DFT results

- RbIBr₂ (P6₃/mmc, hexagonal): rev-vdW-DF2 enthalpy of formation -1.16 eV atom⁻¹
- TiNbIr₆ (P4/mmm, tetragonal): PET-MAD-S 1.6 (machine-learned potential) enthalpy of formation -0.73 eV atom⁻¹
- MnAu₂Ga (Fm3̄m, cubic): LDA (remark: doubtful: it includes the strain energy of another functional's geometry) enthalpy of formation 0.06 eV atom⁻¹
- LiGaSi (P6₃/mmc, hexagonal): PET-MAD-S 1.6 (machine-learned potential) enthalpy of formation -0.13 eV atom⁻¹
- Ca₂PtO₄ (Pbam, orthorhombic): optB86b-vdW enthalpy of formation -2.24 eV atom⁻¹
- RbAgC₂ (P4/mmm, tetragonal): LDA enthalpy of formation 0.49 eV atom⁻¹
- ordered RuGe₀.₅Sn₀.₅ (P4/mmm, tetragonal): r2SCAN enthalpy of formation -0.11 eV atom⁻¹
- CuIn3P2Se2 (P-4m2): LAK (remark: doubtful: it includes the strain energy of another functional's geometry) enthalpy of formation -0.54 eV atom⁻¹
- TiTa2W3 (Amm2): TM (remark: doubtful: it includes the strain energy of another functional's geometry) enthalpy of formation -0.04 eV atom⁻¹
- CdGePAs (I2₁2₁2₁, orthorhombic): PET-OMAD-S (machine-learned potential) enthalpy of formation -0.07 eV atom⁻¹
- ordered Cd₀.₅Zn₀.₅Au (P4/mmm, tetragonal): PBEsol enthalpy of formation -0.16 eV atom⁻¹
- ZrTeSeCl2 (Cm): vdW-DF3-opt1 enthalpy of formation -1.36 eV atom⁻¹
- InAlS₃ (R3m, rhombohedral): vdW-DF2 enthalpy of formation -1.01 eV atom⁻¹
- YSI (Pmmn, orthorhombic): SCAN+rVV10 enthalpy of formation -2.23 eV atom⁻¹
- Mg2La3In (Cmmm): PBEsol enthalpy of formation -0.24 eV atom⁻¹
- Ti2N (Cmcm): HSE06 (remark: doubtful: it includes the strain energy of another functional's geometry) enthalpy of formation -1.39 eV atom⁻¹ [measured: Ti2N (P42/mnm): formation enthalpy = -397.4 kJ/mol (handbook value quoted as experimental)]